{"formula": "Y₄S₂TeSeH₄", "sg": "C2/m", "xc": "DFT (PBEsol)", "volume [Å³/atom]": 16.0}
{"formula": "HgCdSe₂", "sg": "R3m", "xc": "MACE-MPA-0 (machine-learned potential)", "volume [Å³/atom]": 30.7}
{"formula": "Cu₂CdSnTe₃S", "sg": "Cm", "xc": "HISS", "volume [Å³/atom]": 27.7}
{"formula": "CaRhCoP₂", "sg": "I4̄m2", "xc": "DFT (PBEsol)", "volume [Å³/atom]": 14.5}
{"formula": "GaSbO4", "sg": "C2/m", "xc": "DFT (r2SCAN)", "volume [Å³/atom]": 12.4}
{"formula": "In₃GaPSb₃", "sg": "Pm", "xc": "SOGGA", "volume [Å³/atom]": 30.3}
{"formula": "B₄NAs₃", "sg": "Amm2", "xc": "hybrid DFT (HSE06)", "volume [Å³/atom]": 11.6}
{"formula": "K₂PbHfTe₄", "sg": "P2/m", "case": "at 0.5 GPa", "xc": "BLYP", "volume [Å³/atom]": 37.6}
{"formula": "CaSF", "sg": "C2/m", "xc": "hybrid DFT (HSE06)", "volume [Å³/atom]": 17.9}
{"formula": "L12 TiPd₃", "case": "-0.75% biaxial strain in the (111) plane", "xc": "r2SCAN+rVV10", "volume [Å³/atom]": 14.5, "lab value": "unstrained TiPd3 (Pm-3m): volume 13.94 Å³/atom (diffraction)"}
{"formula": "ZrRu₄Ga₃", "sg": "P4/mmm", "xc": "TM", "volume [Å³/atom]": 14.3}
{"formula": "Rb₂HfCl₂I₄", "sg": "C2/m", "xc": "MS1", "volume [Å³/atom]": 40.6}